{"formula": "CdIn2SiAs4", "sg": "No. 121", "xc": "r2SCAN+rVV10", "crystal density [g/cm3]": 5.38, "E_compound − E_competing phases [meV atom⁻¹]": 4, "E_coh [eV per atom]": 3.23}
{"formula": "barium oxide (Ba15O14)", "sg": "No. 164", "xc": "optB86b-vdW", "net magnetic moment μ [μ_B/atom]": 0.00}
{"formula": "MoBO3", "sg": "No. 167", "xc": "r2SCAN+U", "crystal density [g/cm3]": 5.06, "E_compound − E_competing phases [meV atom⁻¹]": -105}
{"formula": "TlCu3In6GeTe13", "sg": "No. 146", "xc": "r2SCAN+rVV10", "bulk modulus [GPa]": 29}
{"formula": "BaLaSiN3", "sg": "No. 64", "xc": "DFT-r2SCAN", "volume per atom [Å³ per atom]": 15.9}
{"formula": "intermetallic Cu4Be3Zn", "sg": "No. 123", "xc": "DFT-r2SCAN", "computed Eg [eV]": 0.00}
{"formula": "beryllium aluminum fluoride (Be2AlF7)", "sg": "No. 148", "case": "(11-20) surface plane", "xc": "DFT-r2SCAN", "surface energy γ [J m⁻²]": 0.83}
{"formula": "silver aluminum oxide (Ag6Al7O12)", "sg": "No. 162", "xc": "DFT-r2SCAN", "reflectivity difference ΔR between polarisations at λ = 633 nm [points]": 20, "⟨ε2^inter⟩ (λ = 800–2500 nm)": 1.8, "average 700–1350 nm optical absorption per particle volume for a small spherical nanoparticle in water [μm² per μm³]": 21.1, "average 400–700 nm optical absorption per particle volume for a small spherical nanoparticle in water [μm² per μm³]": 8.5}
{"formula": "beryllium molybdenum selenide (BeMo3Se4)", "sg": "No. 1", "xc": "DFT-r2SCAN", "net magnetic moment μ [μ_B/atom]": 0.00}
{"formula": "silver zinc indium selenide (AgZn2InSe4)", "sg": "No. 82", "xc": "DFT-r2SCAN", "crystal density [g/cm3]": 5.52, "E_coh [eV per atom]": 2.97}
{"formula": "potassium thallium rhenium oxide (KTlRe2O8)", "sg": "No. 31", "xc": "DFT-r2SCAN", "net magnetic moment μ [μ_B/atom]": 0.00}
{"formula": "zinc tungsten nitride (ZnWN2)", "sg": "No. 194", "case": "temperature: 300", "xc": "Boltzmann equation in PET-MAD, on a structure that the potential relaxed and DFT didn't", "average lattice thermal conductivity at 300 K from the Boltzmann transport equation with a machine-learned potential [W/m-K]": 62.66, "κL along the highest-κL direction (BTE, MLIP, 300 K) [W/m-K]": 71.38, "lattice thermal conductivity along the least conductive direction at 300 K (BTE, machine-learned potential) [W/m-K]": 45.21, "ratio of κL along the most conductive direction to that along the least conductive at 300 K (Boltzmann transport, ML interatomic potential)": 1.58, "MLIP-BTE average κ_lat at 300 K with no isotope scattering [W/m-K]": 70.11, "phonon ⟨Γ/ω⟩ at 300 K (MLIP, BTE) [%]": 0.48}
{"formula": "lead nickel tungsten oxide (Pb2NiWO6)", "sg": "No. 62", "case": "temperature: 300", "xc": "r2SCAN+U", "remark": "without scattering by spins", "lattice thermal conductivity along the most conductive direction at 300 K (BTE, r2SCAN+U) [W/m-K]": 1.49, "average κL at 300 K without isotope scattering (r2SCAN+U, phonon BTE) [W/m-K]": 1.21, "a-axis lattice thermal conductivity κ_lat at 300 K (r2SCAN+U, phonon BTE) [W/m-K]": 0.90, "b-axis lattice thermal conductivity κl at T = 300 K from Boltzmann transport theory at the r²SCAN+U level [W/m-K]": 1.49, "r²SCAN+U Boltzmann transport lattice thermal conductivity κ_lat along [001] at 300 K [W/m-K]": 1.21}
{"formula": "BN", "sg": "No. 186", "case": "temperature: 300, grain: 20", "xc": "DFT-HSE06", "lattice thermal conductivity along the most conductive direction at 300 K from the Boltzmann transport equation with HSE06 [W/m-K]": 147.25, "mean lattice contribution to the thermal conductivity at 300 K with all elements monoisotopic (Boltzmann equation, HSE06) [W/m-K]": 90.69, "τ_4ph⁻¹/τ_tot⁻¹ for heat-carrying phonons at T = 300 K (HSE06, Boltzmann equation) [%]": 6.1, "κ-weighted median phonon MFP (HSE06, BTE, 300 K) [nm]": 328.5, "HSE06 lattice thermal conductivity in the a direction at 300 K from the phonon BTE [W/m-K]": 54.36, "κ_lat along the b axis at 300 K from the phonon Boltzmann equation in HSE06 [W/m-K]": 54.36, "measured": "BN (P63/mmc): thermal conductivity = 420 W/(m K) (in the basal plane, 295 K, time-domain thermoreflectance)"}
{"formula": "beryllium cobalt sulfide (Be3CoS4)", "sg": "No. 31", "case": "temperature: 300", "xc": "Boltzmann equation in r2SCAN", "remark": "without scattering by spins", "orientation-averaged phonon thermal conductivity at 300 K from r²SCAN Boltzmann transport calculations [W/m-K]": 36.81, "lowest directional κL at 300 K (r2SCAN) [W/m-K]": 34.5, "lattice thermal conductivity anisotropy ratio κ_max/κ_min at 300 K (BTE, r2SCAN)": 1.13}
{"formula": "lead bismuth titanium oxide (Pb2Bi2Ti4O13)", "sg": "No. 44", "xc": "DFT-HSE06", "volume per atom [Å³ per atom]": 12.9}
{"formula": "molybdenum germanide (Mo2Ge)", "sg": "No. 140", "xc": "DFT-r2SCAN", "crystal density [g/cm3]": 9.57, "E_compound − E_competing phases [meV atom⁻¹]": 201, "E_coh [eV per atom]": 5.00, "N(EF) [per eV per atom]": 0.82}
{"formula": "intermetallic Ti3W2Zn", "sg": "No. 123", "xc": "DFT-r2SCAN", "modulus of rigidity [GPa]": 41, "elastic modulus [GPa]": 114}
{"formula": "beryllium phosphide (BeP2)", "sg": "No. 33", "case": "start: r²SCAN", "xc": "G0W0@r2SCAN", "minimum over k of Ec(k) − Ev(k) in r2SCAN-based G0W0 [eV]": 2.72, "Eg,dir − Eg (G0W0 on r2SCAN) [eV]": 0.52}
{"formula": "ZrNH", "sg": "No. 216", "xc": "DFT-r2SCAN", "volume per atom [Å³ per atom]": 10.5}
{"formula": "Sr2SF2", "sg": "P-3m1", "xc": "PBE0", "ε(0)": 8.4}
{"formula": "Th3Pd5-type Y3Si5", "xc": "DFT-r2SCAN", "net magnetic moment μ [μ_B/atom]": 0.00}
{"formula": "calcite-type AlBO3", "case": "temperature: 300", "xc": "DFT-r2SCAN", "max. principal κL (300 K, BTE, r2SCAN) [W/m-K]": 45.21, "Tr(κL)/3 of the isotopically pure material at 300 K (BTE, r2SCAN functional) [W/m-K]": 44.96, "four-phonon (4ph) share of scattering among the phonons responsible for heat transport at 300 K from the Peierls–Boltzmann equation in r2SCAN [%]": 3.3, "MFP below which phonons contribute 50% of κ_lat at 300 K (r²SCAN, BTE) [nm]": 36.4, "lattice thermal conductivity along the a axis at 300 K from the Boltzmann transport equation with r2SCAN [W/m-K]": 45.21, "lattice contribution to the thermal conductivity along b at 300 K (Boltzmann transport, r2SCAN meta-GGA) [W/m-K]": 45.21}
{"formula": "Ti5Si3C", "sg": "P63/mcm", "xc": "DFT-r2SCAN", "minimum eigenvalue of the electron-phonon resistivity tensor ρe-ph at 300 K [uOhm cm]": 37.48, "resistivity anisotropy ρ_max/ρ_min": 2.30, "phonon-limited resistivity at 77 K from the Ziman formula (r2SCAN) [uOhm cm]": 8.03, "r2SCAN phonon-limited TCR at 300 K [% per K]": 0.390, "Drude momentum relaxation time at T = 300 K calculated with r²SCAN [fs]": 8.1, "ħω_p (r²SCAN) [eV]": 3.17}
{"formula": "titanium vanadium aluminum boride (Ti2VAl5B16)", "sg": "No. 191", "xc": "isotropic Eliashberg theory in r2SCAN", "Tc (iso. Eliashberg, r2SCAN) [K]": 0.2}
{"formula": "theta-Al2O3", "sg": "C2/m", "case": "temperature: 300", "xc": "Boltzmann equation in r2SCAN", "orientation-averaged phonon thermal conductivity at 300 K from r²SCAN Boltzmann transport calculations [W/m-K]": 37.89, "minimum over directions of the lattice thermal conductivity κl at 300 K from r2SCAN Boltzmann transport [W/m-K]": 28.21, "lattice thermal conductivity anisotropy ratio κ_max/κ_min at 300 K (BTE, r2SCAN)": 1.76, "average relative linewidth ⟨Γ/ω⟩ at 300 K from the r2SCAN phonon Boltzmann equation [%]": 0.71, "relative coherence contribution to the lattice thermal conductivity at 300 K (BTE, r2SCAN) [%]": 1.17, "measured": "Al2O3 (phase not stated): thermal conductivity = 29 W/(m K)"}
{"formula": "LiHfZrRh2CuSn2", "sg": "No. 160", "xc": "r2SCAN+rVV10", "net magnetic moment μ [μ_B/atom]": 0.00}
{"formula": "CdSbAs", "sg": "No. 24", "case": "temperature: 300", "xc": "Boltzmann equation in r2SCAN+rVV10", "orientation-averaged phonon thermal conductivity at 300 K from r²SCAN Boltzmann transport calculations [W/m-K]": 2.59, "minimum over directions of the lattice thermal conductivity κl at 300 K from r2SCAN Boltzmann transport [W/m-K]": 1.82, "lattice thermal conductivity anisotropy ratio κ_max/κ_min at 300 K (BTE, r2SCAN)": 1.89, "average relative linewidth ⟨Γ/ω⟩ at 300 K from the r2SCAN phonon Boltzmann equation [%]": 2.60, "relative coherence contribution to the lattice thermal conductivity at 300 K (BTE, r2SCAN) [%]": 3.00}
{"formula": "GaAsSe", "sg": "No. 164", "xc": "r2SCAN+rVV10", "volume per atom [Å³ per atom]": 24.2}
{"formula": "ruthenium silicide (RuSi2)", "sg": "No. 64", "xc": "DFT-r2SCAN", "bulk modulus [GPa]": 201}
{"formula": "CaIn2N2", "sg": "R-3m", "case": "temperature: 300, grain: 20", "xc": "Boltzmann equation in PET-MAD, on a structure that the potential relaxed and DFT didn't", "average lattice thermal conductivity at 300 K from the Boltzmann transport equation with a machine-learned potential [W/m-K]": 12.29, "κL along the highest-κL direction (BTE, MLIP, 300 K) [W/m-K]": 13.51, "lattice thermal conductivity along the least conductive direction at 300 K (BTE, machine-learned potential) [W/m-K]": 9.86, "ratio of κL along the most conductive direction to that along the least conductive at 300 K (Boltzmann transport, ML interatomic potential)": 1.37, "MLIP-BTE average κ_lat at 300 K with no isotope scattering [W/m-K]": 12.36, "phonon ⟨Γ/ω⟩ at 300 K (MLIP, BTE) [%]": 1.90}
{"formula": "Sr2Ir", "sg": "Fm-3m", "case": "spin-orbit: if heavy", "xc": "Eliashberg theory (on r2SCAN's linear response, with PBEsol's spin-orbit correction)", "superconducting transition temperature from isotropic Eliashberg theory [K]": 0.3, "anisotropic Migdal–Eliashberg critical temperature Tc (r²SCAN, SOC-corrected where applicable) [K]": 0.4, "electron-phonon coupling parameter λel-ph": 0.45, "logarithmic average phonon frequency ω_log in r2SCAN, including any spin-orbit correction [meV]": 7.8, "γ (r2SCAN, with SOC correction if any) [mJ/(mol K²)]": 11.30, "r2SCAN London penetration depth λL in the clean limit, including any SOC correction [nm]": 71}